First-principles data

- Mg4Ag3 (No. 148), neutral vacant Mg site (next to 6 Ag and 8 Mg), 28-atom simulation cell: OFR2 density of states within about 0.4 eV of the Fermi level 0.321 states/eV per atom
- Zr4MoIn3 (No. 123), neutral vacant Zr site (12-fold site), 32-atom supercell, elemental reference states: r2SCAN+D3(BJ) defect formation energy 1.16 eV
- CeIrAlH2 (No. 194), neutral interstitial C atom, 30-atom supercell, elemental reference states: MACE-MPA-0 (machine-learned potential) defect formation energy 1.47 eV
- TiPo (P63/mmc): r²SCAN volume 23.6 Å³/atom; vs measured: volume = 22.66 Å³/atom (diffraction)
- Zr3HfTi2Ge2P (No. 38): mBEEF density of states within about 0.4 eV of the Fermi level 0.441 states/eV per atom, energy of mixing from Zr3Ti3Ge2P and Zr3Hf3Ge2P in the P-62m structure 7.202 meV/atom
- BaNb2O6(100) slab (No. 55), slab thickness = 6.1 Å: HSEsol calculated band gap 3.80 eV; vs measured: bulk BaNb2O6 (C2221): band gap = 3.77 eV (powder, diffuse reflectance)
- Zr5ZnPb3 (P63/mcm): PBEsol calculated band gap 0.00 eV
- TiMnCoSn (F-43m), neutral Mn-on-Ti antisite, 32-atom cell: r²SCAN mean outward shift of the defect site's first shell of neighbours -0.006 Å, largest shift of a host atom 0.021 Å
- In2Al3P3Sb2 (R3m): PET-OMAD-S (machine-learned potential) shear modulus (Hill average) 26.84 GPa, Young's modulus (Hill average) 70.18 GPa, elastic constant C11 96.43 GPa, elastic constant C12 43.78 GPa, elastic constant C13 36.25 GPa, elastic constant C33 122.3 GPa
- YRuGa3 (No. 221), Pb atom occupying a Ga lattice site (14-fold site), 1 in every 18 substituted: r²SCAN density of states within about 0.4 eV of the Fermi level 0.373 states/eV per atom
- Fe6SiSn2 (No. 189): PBEsol+DMFT calculated band gap 0.00 eV
- Hf6PtP2 (P-62m), (10-10) surface, 19.0 Å film: MACE-MPA-0 (machine-learned potential) surface energy 1.25 J/m2
- SmRu2P2 (No. 139), S atom occupying a P lattice site, doped with 25% sulfur: HSE06 net spin moment of the cell 12.15 μB, largest spin moment on one atom 5.845 μB
- Sc2O2ClBr (Pmm2), sheet, 1 layer: rVV10 hole mass (harmonic mean over directions) 1.124 m_e
- CdSn5Te6 (No. 12), neutral interstitial H atom, 36-atom supercell, elemental reference states: GAM (remark: doubtful: it includes the strain energy of another functional's geometry) defect formation energy 1.21 eV
- ordered GaP0.75Sb0.25 (No. 121): HSE06 (remark: doubtful: it includes the strain energy of another functional's geometry) energy of formation -0.41 eV/atom
- Pt5Al(110) slab (No. 123), slab thickness = 7.9 Å: mBEEF (remark: doubtful: it includes the strain energy of another functional's geometry) surface energy 1.89 J/m2
- ThIrAl (No. 157), Ru atom occupying an Ir lattice site (next to 3 Al and 6 Th), 1 in every 9 substituted: r²SCAN density of states within about 0.4 eV of the Fermi level 0.593 states/eV per atom
- In3AlP3Sb (Pm), neutral Al-on-In antisite (next to 4 P), 32-atom cell: r²SCAN mean outward shift of the defect site's first shell of neighbours -0.141 Å, largest shift of a host atom 0.147 Å
- Ba2TiSnO6 (Pmm2): LC-ωPBE calculated widest gap near the Fermi level 9.230 eV, calculated gap between filled and empty levels 9.230 eV
- MnFe2PdNi2(110) slab (No. 123), slab thickness = 5.5 Å: BEEF-vdW net moment 1.92 μB/atom
- Mg2RuIn (P63/mmc), Sn substituting for In, 1 in 8: MS-B86bl density of states within about 0.4 eV of the Fermi level 0.546 states/eV per atom
- Al7P2As5 (I-4m2), neutral Al vacancy (site 1 of 4), 70-atom cell: HISS (remark: doubtful) calculated widest gap near the Fermi level 1.031 eV
- Pb4GeTe5 (I4), (110) surface, 21.3 Å film: HSEsol ionization energy 4.76 eV